trigonal Ge8SiC7 (No. 156) by LAK → near-Fermi-level density of states (DOS, window half-width ≈ 0.4 eV) 0.222 states/eV per atom
orthorhombic AgAlSTe (No. 24) by DFT-PBEsol → ΔHf -0.49 eV atom⁻¹
monoclinic C3H9ClSi (No. 11), pressurized to 8 GPa by HSE06+D3 → unit-cell parameter a 5.498 Å, unit cell dimension b 6.767 Å, unit cell dimension c 5.905 Å, density 1.643 g/cc, average nearest-neighbor distance 1.207 Å, d_min(H–first shell) 1.081 Å; vs experimental value: C3H9ClSi (P21/m): a = 6.292, b = 7.735, c = 6.745 Å (single crystal, 157 K, single-crystal X-ray diffraction, on the paper's own axes)
tetragonal W2VO6 (No. 136) by DFT-HSE06 → calculated electronic band gap 0.00 eV
monoclinic C4H10Cl2N10Zn (No. 15) by ωB97X → calculated electronic band gap 10.62 eV
CoAl5 (P4/mmm) by EAM (force field) (remark: without LO-TO splitting) → highest phonon wavenumber at q = 0 (without LO–TO splitting) 297 cm^-1
rhombohedral Pd3Ni3Ag2AuSn6 (No. 146) by r²SCAN+rVV10 → ΔHf -0.26 eV atom⁻¹
triclinic C12H16Cl4N2O6Pt (No. 2), pressurized to 8 GPa by r²SCAN+SOC (remark: doubtful) → direction-averaged hole mass mh (harmonic mean) 2.642 m₀
orthorhombic ZrPtSi (No. 62), uniaxial strain ε = +1.2% along [100] by DFT-r2SCAN → first-shell Pt bond distance (max.) 2.596 Å, avg. transverse strain εT -0.334 %
rhombohedral Ca2LaBiO6 (No. 148) by MACE-MPA-0+D3(BJ) (machine-learned potential) → elastic stiffness coefficient c44 48.70 GPa, ν (Hill average) 0.302, polycrystalline longitudinal sound velocity 5.610 km s⁻¹, transverse acoustic velocity vT in polycrystalline form 2.989 km s⁻¹, elastic Debye temperature θD 399.2 K
C4H5IN2O (P-1), -3% biaxial strain in the (010) plane by r²SCAN+D3(BJ)-ATM → direction-averaged hole mass mh (harmonic mean) 3.070 m₀, E(ε) − E(0) 1.938 meV/atom, avg. in-plane stress (+ = tension) -0.940 GPa
Sc4Rh3Cu (P4/mmm) by DFT-r2SCAN → near-Fermi-level density of states (DOS, window half-width ≈ 0.2 eV) 0.445 states/eV per atom
monoclinic C4H12Br4CuN2 (No. 15), pressurized to 9 GPa by rVV10 (remark: doubtful: the cell isn't fully relaxed) → magnetic moment per atom 0.04 Bohr magnetons per atom
trigonal SrCuO6I (No. 163) by DFT (LDA) → near-Fermi-level density of states (DOS, window half-width ≈ 0.4 eV) 0.557 states/eV per atom
BaGd2Se3 (C2/m), +1.6% biaxial strain in the (100) plane, other dimensions held by DFT-HSE06 → magnetic moment per atom 0.00 Bohr magnetons per atom
trigonal Nb2MoSe4Te2 (No. 156), uniaxial strain ε = -1% along [1-100] by rev-vdW-DF2 → near-Fermi-level density of states (DOS, window half-width ≈ 0.2 eV) 0.816 states/eV per atom, E(ε) − E(0) 0.915 meV/atom, uniaxial stress σ (positive in tension) -1.102 GPa
tetragonal Nb2VW (No. 123) by DFT-PBEsol → elastic Debye temperature θD 252.2 K
monoclinic Zn2MoO4 (No. 15), +2.4% [010] uniaxial strain, lateral dimensions fixed by DFT-PBEsol (remark: doubtful) → electron effective mass 0.49 m₀
Fe9Co2Ni (P4/mmm) by DFT-r2SCAN → unit-cell parameter a 4.031 Å, unit cell dimension c 8.504 Å, density 8.163 g/cc, average nearest-neighbor distance 2.456 Å
CrV2CN2 (Fmmm), -1% biaxial strain in the (001) plane by DFT-PBEsol → near-Fermi-level density of states (DOS, window half-width ≈ 0.4 eV) 0.750 states/eV per atom, largest atomic spin magnetic moment 1.089 μ_B, E(ε) − E(0) 4.193 meV/atom, avg. in-plane stress (+ = tension) -7.610 GPa
rhombohedral Ni2AuAl4 (No. 166) by DFT-PBEsol → bulk elastic modulus 120 GPa
1T-vanadium ditelluride (No. 164), uniaxial strain ε = +1% along [0001] by rev-vdW-DF2 → magnetic moment per atom 0.25 Bohr magnetons per atom
C11H17NO3 (P1), at 4 GPa by rVV10 → unit-cell parameter a 5.392 Å, unit cell dimension b 6.298 Å, unit cell dimension c 7.830 Å, density 1.576 g/cc, average nearest-neighbor distance 1.160 Å, d_min(O–first shell) 1.374 Å
monoclinic ZrGeSi2O8 (No. 6) by GW (G0W0@r²SCAN) → calculated electronic band gap 3.65 eV
HfPd8 (I4/mmm), +3% uniaxial strain along [001] by DFT-PBEsol → near-Fermi-level density of states (DOS, window half-width ≈ 0.2 eV) 0.973 states/eV per atom, E(ε) − E(0) 4.934 meV/atom, uniaxial stress σ (positive in tension) 3.358 GPa
ordered SnSe0.5Te0.5, freestanding sheet, ε_biax = +2% in plane by DFT-HSE06 → average nearest-neighbor distance 2.779 Å, thickness t measured between outermost atomic centres 2.844 Å, d_min(Te–first shell) 2.897 Å, first-shell Te bond distance (max.) 3.469 Å
Zr7Cr6 (R-3m) by PBEsol+DMFT → largest long-lived d-shell local moment in the paramagnetic state 0.501 μ_B, largest unscreened (instantaneous) d-shell local moment 2.177 μ_B, quasiparticle mass enhancement factor m*/mb 1.312
tetragonal C8H32N4O16P4 (No. 82), pressurized to 2 GPa by DFT-r2SCAN → calculated smallest direct gap 6.382 eV
rhombohedral SnSbAs2 (No. 160) by rVV10 → near-Fermi-level density of states (DOS, window half-width ≈ 0.2 eV) 0.541 states/eV per atom, average band velocity magnitude at EF 5.927 10⁵ m/s, elastic stiffness coefficient c11 72.62 GPa, elastic stiffness coefficient c12 32.23 GPa, elastic stiffness coefficient c13 18.70 GPa, elastic stiffness coefficient c33 35.95 GPa
tetragonal ordered Sn0.2Si0.8 (No. 119) by DFT-r2SCAN → density 3.381 g/cc, average nearest-neighbor distance 2.420 Å, unit-cell parameter a 3.994 Å, unit cell dimension c 28.46 Å, mean Sn-site bond distance (CN = 4) 2.554 Å
tetragonal cadmium metaborate (No. 87) by r²SCAN0 → calculated smallest direct gap 6.257 eV
trigonal InZnVF6 (No. 149), spins antiparallel between neighbouring (10-11) planes by DFT-PBEsol → near-Fermi-level density of states (DOS, window half-width ≈ 0.4 eV) 0.459 states/eV per atom, largest atomic spin magnetic moment 1.511 μ_B, energy relative to the solution obtained from ferromagnetic initial spins 11.17 meV per V atom